Within DFT-HSE06, a neutral missing Mg atom in Mg₂In₃MnS₈ in #166 (28-atom supercell, referenced to the pure elements) (remark: doubtful: it includes the strain energy of another functional's geometry) is found to have a defect formation enthalpy ΔHf of 4.7 eV.

the W₂IrRh (100) surface in #139 (thickness t = 3.9 Å) was studied in DFT-r2SCAN, where its E_surf equals 3.2 J m⁻².

Within HISS, the Cs₂PdI₂Cl₄ (100) surface in #139 (thickness t = 8.0 Å) is found to have a calculated minimum direct band gap of 3.195 eV.

Within DFT (LDA), an Ag dopant on a Rh site in TaNbMoRh in #216 (1/8 substitution) is found to have a near-Fermi-level density of states (DOS, window half-width ≈ 0.4 eV) of 0.891 states/eV per atom.

Within DFT-HSE06, Nb₄TaIr₁₁ in #123 (pair in the middle configuration) (remark: doubtful: it includes the strain energy of another functional's geometry) is found to have a pairwise interaction energy ΔE_int (positive = repulsive) of -0.366 eV.

Within DFT-PBEsol, a neutral Au-on-Pd antisite (site 5 of 5) in ZrPd14Au in P4/mmm (32-atom cell) is found to have a near-Fermi-level density of states (DOS, window half-width ≈ 0.4 eV) of 1.135 states/eV per atom.

Within DFT-PBEsol, the Pb₃Se₂Te (101̄0) surface in #164 (thickness t = 11.4 Å) is found to have an ionisation energy of 4.8 eV.

the ZrTa₂C₃ (001) surface in #139 (thickness t = 20.3 Å) was studied in DFT-PBEsol, where its E_surf equals 1.9 J m⁻².

Within PET-OMat-S (machine-learned potential), the TiMoC₂ (101̄0) surface in #166 (thickness t = 5.3 Å) is found to have an E_surf of 3.0 J m⁻².

Yb₂Ni₄AsP₃ in #38 was studied in MACE-MPA-0 (machine-learned potential), where its volume per atom equals 15 Å³/atom.

Within DFT-r2SCAN, a (110) surface slab of CaPdBi (ca. 7 Å thick) (remark: doubtful) is found to have a near-Fermi-level density of states (DOS, window half-width ≈ 0.2 eV) of 0.785 states/eV per atom.

The (010) surface of Mg2AgInSe4 in Cm (6.4 Å film) was studied in DFT-PBEsol, where its ionisation energy equals 5.2 eV.

A Pt dopant on an Ag site (site 6 of 6) in Ag₂Cu in #156 (1/24 substitution) was studied in DFT (LDA), where its near-Fermi-level density of states (DOS, window half-width ≈ 0.4 eV) equals 0.280 states/eV per atom.

Mg3YNi8 in R3m was studied in DFT-r2SCAN, where its lattice parameter a equals 4.830 Å and its lattice parameter c equals 23.83 Å.

the NbMoSi (001) surface in #62 (thickness t = 8.0 Å) was studied in DFT-HSE06 (remark: doubtful: it includes the strain energy of another functional's geometry), where its E_surf equals 2.7 J m⁻².

Within DFT-r2SCAN, the (001) surface of Ag2TeO3 in P21/c (7.2 Å film) is found to have an ionisation energy of 4.9 eV.

An Au dopant on a Zn site (site 2 of 3) in Ca₂Pt₃PdZn₄ in #115 (1/16 substitution) was studied in r2SCAN+D3(BJ), where its ΔE_sub equals 0.6 eV.

Within DFT-HSE06, the Cd₃Zn₂S₂Te₃ (100) surface in #44 (thickness t = 8.6 Å) is found to have a mean NN distance of 2.547 Å, a slab thickness between the outermost nuclei of 8.031 Å and a closest atom–atom distance of 2.307 Å.

the Ti₂MoSb (110) surface in #123 (thickness t = 7.2 Å) was studied in DFT-HSE06, where its workfunction equals 4.4 eV.

Within DFT-HSE06, the PbAl₂ZrO₆ (112̄0) surface in #164 (thickness t = 5.2 Å) is found to have a mean NN distance of 1.886 Å, a slab thickness between the outermost nuclei of 3.781 Å and a closest atom–atom distance of 1.696 Å.

NaGa₅S₉ in #1 (far configuration) was studied in MS0 (remark: doubtful: it includes the strain energy of another functional's geometry), where its pairwise interaction energy ΔE_int (positive = repulsive) equals 1.460 eV.

RbIO3 in Pmn21 was studied in MACE-MPA-0 (machine-learned potential), where its volume per atom equals 20 Å³/atom. In experiments on RbIO3 (Pm-3m), the volume is 18.47 Å³/atom (diffraction).

Pd substituting for Rh in MgRh2Pt in P4/mmm (1 in 16) was studied in DFT-HSE06, where its ΔE_sub equals -0.2 eV.

A Ti dopant on a Ta site in Ta₄CuGa in #124 (1/16 substitution) was studied in DFT-r2SCAN, where its ΔE_sub equals -0.1 eV.